Crystal, Symmetry, Case, experimental value, Theory, Result
KF, Fm-3m, at 5 GPa, KF (Fm-3m) at ambient pressure: volume 19.11 Å³/atom (diffraction), DFT-PBE, atomic volume 17.6 Å³ per atom
A15 SnV3, "Pm-3n, no. 223", -, -, DFT-PBEsol, N(E) within ~0.2 eV of EF 1.478 states/eV per atom
PtRuHfSi2, "I-4m2, no. 119", -, -, DFT-PBE, N(E) within ~0.2 eV of EF 0.364 states/eV per atom
wurtzite InN, -, "biaxially strained by +3% in the (0001) plane, cell otherwise fixed", -, PET-MAD-S 1.6 (machine-learned potential), strain-induced change in total energy 26.86 meV atom⁻¹; avg. in-plane stress (+ = tension) 8.607 GPa